* rhombohedral perovskite NiLaO₃, neutral oxygen monovacancy: r2SCAN with the RPA's correction RPA-corrected E_f(V_O) 2.29 eV
* Co₁₅VTe₈O₂₄F₁₆ (P1): r2SCAN+U highest magnetic moment on any atom 2.62 μB, μ_0M_s 0.00 T, energy by which FM order is favored over the best competing order -9 meV per magnetic atom
* SnGeF8 (C2/m): r2SCAN meta-GGA incompressibility 22 GPa
* ZnDyAsO (P6₃mc): HSE06 hybrid DFT (remark: 4f levels left out) theoretical minimum direct band gap 1.99 eV, theoretical band gap with SOC 1.85 eV
* Rh-Bi compound RhBi₄ (Fddd): r2SCAN+rVV10 mass density 10.04 g/cc, decomposition energy (negative if stable) 76 meV/atom, cohesive energy Ec 3.27 eV per atom, total density of states (TDOS) at EF 0.61 per eV per atom [experiment: RhBi4 (phase not stated): density 11.02 g/cm³ (powder, 293 K, annealed at 250 C, immersion in CCl4)]
* Ca₂Ni₃O₈ (calcium nickel oxide) (R-3m): r2SCAN+U+rVV10 shear elastic modulus 62 GPa, Young's modulus (Y) 162 GPa
* ScTl₂SbSe₄ (R-3m): a fit to the RPA's screening (on r2SCAN's bands) screening parameter μ 1.19 Å⁻¹
* HfCoP (hafnium cobalt phosphide) (Pnma), (0 1 3) facet, spin-paired calculation: r2SCAN meta-GGA specific surface energy 2.22 J/m²
* Cr2MoO6 (P42/mnm): r2SCAN+U mean atomic volume 10.3 A^3/atom
* Ca₄Tc₅O₂₀ (calcium technetium oxide) (I4₁/a): r2SCAN meta-GGA (remark: the magnetic order is undecided) highest magnetic moment on any atom 0.30 μB, μ_0M_s 0.08 T, modulus of the electron spin polarization P(EF) 100 %, energy by which FM order is favored over the best competing order -1 meV per magnetic atom
* CaC4 (Cmcm): r2SCAN meta-GGA ΔHf 0.04 eV per atom
* Mg₂CaLi₄Ge₂N₆ (P-1): an estimate of Ce³⁺'s light (PBEsol ΔSCF and a learned potential's force constants, scaled to measurement) est. Ce(III) 5d-to-4f transition energy in emission 1.89 eV
* Be3(PO4)2 (Fdd2): HSE06 hybrid DFT theoretical band gap 8.39 eV
* Pt₃Te₅Se (P31m): r2SCAN+rVV10 net magnetization 0.00 μ_B/atom
* Fe7Co (Im-3m), (111) surface: r2SCAN meta-GGA specific surface energy 2.81 J/m²
* Ca₃Ta₂O₈ (calcium tantalum oxide) (P-1): HSE06 hybrid DFT theoretical minimum direct band gap 5.67 eV, mass density 5.86 g/cc, decomposition energy (negative if stable) 22 meV/atom
* zinc iodide (P1): r2SCAN+rVV10 mass density 4.91 g/cc, cohesive energy Ec 2.17 eV per atom [experiment: ZnI2 (I41/acd): density 4.7 g/cm³, cohesive energy 1.91 eV per atom (heats of formation)]
* ordered W₀.₃₁₂₅Mo₀.₆₈₇₅ (Pm): r2SCAN meta-GGA mean atomic volume 15.7 A^3/atom
* BaNb₂O₄ (barium niobium oxide) (Pbcn): r2SCAN meta-GGA mean atomic volume 14.3 A^3/atom
* Ba-Zr-Pb compound BaZr₆Pb (Cmcm): r2SCAN meta-GGA net magnetization 0.00 μ_B/atom
* (0 0 1) Ge₃Se₅F₂ surface (P2₁): HSE06, as a correction to r2SCAN+rVV10 HSE06 ionization potential 8.09 eV, EA (HSE06) 5.91 eV
* CsNaSn₂O₃ (cesium sodium tin oxide) (R32): r2SCAN meta-GGA mass density 4.47 g/cc, decomposition energy (negative if stable) 65 meV/atom, cohesive energy Ec 3.93 eV per atom
* ordered HgGe₀.₅Si₀.₅P₂ (I-4): the study of doping limits (r2SCAN, against HSE06's band edges) n-type Fermi-level limit below EC 0.13 eV, EF − EV at the p-type doping limit 0.18 eV
* Ta₂Ga₂C (tantalum gallium carbide) (P-3m1): r2SCAN meta-GGA mass density 11.50 g/cc, cohesive energy Ec 6.16 eV per atom, total density of states (TDOS) at EF 0.449 per eV per atom